1. TiAgAl$_3$ (#156): EAM (force field) elastic stiffness constant C$_{11}$ 55.99 GPa, elastic stiffness constant C$_{12}$ 80.35 GPa, elastic stiffness constant C$_{13}$ 49.82 GPa, elastic stiffness constant C$_{33}$ 117.5 GPa, elastic stiffness constant C$_{44}$ -10.35 GPa
2. Th$_2$NiSnN$_2$As$_2$ (#115): HSE06 theoretical bandgap 0.00 eV
3. W2MoS2Se2Te2 (P3m1), -3% biaxial strain in the (0001) plane: HSE06+D3(BJ) theoretical direct band gap 0.986 eV, median optical excitation energy 4.242 eV
4. fcc Ar (#225), 4 GPa: DD-r2SCANH theoretical direct band gap 14.18 eV; vs experiment: Ar (Fm-3m) at ambient pressure: band gap 14.2 eV (exciton series limit in absorption and reflection)
5. ordered K$_2$PtTe$_{1.5}$Se$_{0.5}$ (#8), (100) plane strained biaxially by -0.8%: TASK hole effective mass (harmonic mean over directions) 1.585 m0
6. BaB2PbO6 (R-3): LDA average volume per atom 13.3 Å^3/atom
7. TiMnInC (#186): PBEsol magnetization M 0.26 μB per atom
8. Co$_2$Pt (#12), up-up-down-down spin configuration: MVS maximum spin magnetic moment on a single atom 1.935 Bohr magnetons
9. VIn$_2$AlO$_6$ (#146): LDA electronic density of states near the Fermi level (within about 0.2 eV) 0.595 states/eV per atom, spin polarization near the Fermi level 98.62 %, maximum spin magnetic moment on a single atom 1.776 Bohr magnetons
10. ordered NaAl$_{0.25}$Ga$_{0.75}$O$_2$ (#1): MACE-MPA-0 (machine-learned potential) lowest ω$_{opt}$(Γ) (< 0 if imaginary) 106.5 cm-1
11. AuInGeSe$_2$S$_2$ (#5): PBEsol0 theoretical bandgap 2.32 eV
12. ilmenite-type ZnGeO3 (R-3), +4.5% shear strain between [1-100] and [0001]: rigid-ion Morse (force field) strain energy E$_s$ 3.416 meV atom⁻¹, τ 2.450 GPa
13. SiO$_2$ (#1), uniaxial [100] strain of +1%: PBEsol (remark: doubtful: it relaxed to a cell whose proportions differ from the given one's by over 8%) electron band mass 0.59 m0; vs experiment: SiO2 (amorphous): electron mass 0.5 m_e (film, tunnelling effective mass, thermally grown thin oxide, Fowler-Nordheim tunnelling)
14. Ga2Al6P6BiSb (Cm), at 1.5 GPa: r2SCAN distance from P to its farthest first-shell neighbor 2.405 angstrom, volume change -1.900 %
15. RbLiTeBr4Cl2 (C2), on the lattice of CsLiTeBr4Cl2: PBEsol ⟨d$_{NN}$⟩ 2.710 angstrom, mean distance between the rubidium site and the 6 closest atoms 3.500 angstrom
16. PbGeTeO$_6$ (#188): PBEsol hole effective mass (harmonic mean over directions) 0.726 m0, G$_{Hill}$ 44.96 GPa, Hill-averaged Young's modulus 118.9 GPa, elastic stiffness constant C$_{11}$ 231.2 GPa, elastic stiffness constant C$_{12}$ 120.1 GPa